Calculated properties

| Crystal | Space group | Case | Functional | Remark | Result | experiment |
|---|---|---|---|---|---|---|
| cubic MoRuV2 | Fm-3m, #225 | at 6 GPa | LDA (VWN)+SOC | doubtful | Fermi-surface average of vF 2.972 10⁵ m/s | - |
| tetragonal NiO (nickel oxide) | P4/nmm, #129 | on the lattice of SnO | vdW-DF2 | - | DOS within ~0.4 eV of EF 0.909 states/eV per atom; spin polarisation near the Fermi level -62.68 %; maximum local spin moment 1.104 Bohr magnetons | unstrained NiO (rhombohedrally distorted rocksalt, antiferromagnetic, Fm-3m): ordered moment = 1.9 μB (for Ni, 7.7 K, neutron powder diffraction) |